Calculated properties

Na2TlBr3 [Immm] | PET-OMat-S (machine-learned potential) | volume 31.7 Å³ per atom
Mo<sub>2</sub>WN [P6<sub>3</sub>/mmc] | GGA-PBEsol | volume 13.0 Å³ per atom
HfTiZr<sub>2</sub>Pt<sub>2</sub>Si<sub>6</sub> [Cm] | SevenNet-l3i5 (machine-learned potential) | volume 16.8 Å³ per atom
1T-VS2 [P-3m1], at 3 GPa | r²SCAN+D3(BJ) | volume 15.9 Å³ per atom
InSbS<sub>3</sub> [P3m1] | LDA | volume 22.5 Å³ per atom
TiC [Cmmm] | PET-OMat-S (machine-learned potential) | volume 10.6 Å³ per atom; vs expt.: TiC (Fm-3m): volume = 10.13 Å³/atom (diffraction)
CdBi<sub>2</sub>O<sub>4</sub> [C2/m] | GGA-PBEsol | volume 15.7 Å³ per atom; vs expt.: CdBi2O4 (I41/amd): volume = 17.49 Å³/atom (293 K, diffraction)
Pb<sub>4</sub>Zn<sub>3</sub>Se<sub>7</sub> [R3m] | PET-OMAD-S (machine-learned potential) | volume 23.6 Å³ per atom
IrMn [P4/mmm] | LDA | volume 12.2 Å³ per atom; vs expt.: volume = 13.53 Å³/atom (diffraction)
PtTi<sub>4</sub>Al<sub>5</sub> [P4/m], +2.4% strain applied along the [001] axis | GGA-PBEsol | volume 15.6 Å³ per atom
Na<sub>6</sub>H<sub>4</sub>ClF [C2/m] | HSE | volume 15.4 Å³ per atom
VP [I4<sub>1</sub>md] | GGA-PBEsol | volume 12.9 Å³ per atom; vs expt.: VP (P63/mmc): volume = 13.62 Å³/atom (diffraction)
Mg<sub>3</sub>SnSi<sub>2</sub>O<sub>8</sub> [C2/m], biaxially strained by +1% in the (100) plane | r²SCAN | volume 12.1 Å³ per atom
C2H2N6O4 [P21/c], at 3 GPa | LDA | volume 9.1 Å³ per atom; vs expt.: C2H2N6O4 (P21/c) at ambient pressure: volume = 11.47 Å³/atom (293 K, diffraction)
Pt2NbS6 [C2/m] | rVV10 | volume 20.7 Å³ per atom
CuCrO<sub>4</sub> [Cmcm], -0.8% strain applied along the [100] axis | PET-OMat-S (machine-learned potential) | volume 12.2 Å³ per atom
La<sub>2</sub>Ni<sub>2</sub>SnSiAs<sub>2</sub> [P4mm] | HSE | volume 21.5 Å³ per atom
AgPd<sub>2</sub>Zn [P4/mmm], relaxed from P4/mmm | PET-MAD-S 1.6 (machine-learned potential) | volume 15.0 Å³ per atom
HFeOSe [Pm] | GGA-PBEsol | volume 12.7 Å³ per atom
In<sub>3</sub>GaSb<sub>4</sub>Se<sub>4</sub>Te<sub>8</sub> [Pm] | rev-vdW-DF2 | volume 29.6 Å³ per atom
Mg<sub>2</sub>IrCuO<sub>6</sub> [R3] | PET-OMat-S (machine-learned potential) | volume 10.6 Å³ per atom
MgZn<sub>5</sub>SeTe<sub>5</sub> [P3m1] | LDA | volume 27.7 Å³ per atom
NbMoRuCo [F-43m], -2.4% strain applied along the [111] axis | r²SCAN (remark: doubtful) | volume 14.6 Å³ per atom
NaC<sub>9</sub>H<sub>7</sub>O<sub>7</sub> [P-1] | PET-OMAD-S (machine-learned potential) | volume 10.2 Å³ per atom; vs expt.: volume = 10.08 Å³/atom (296 K, diffraction)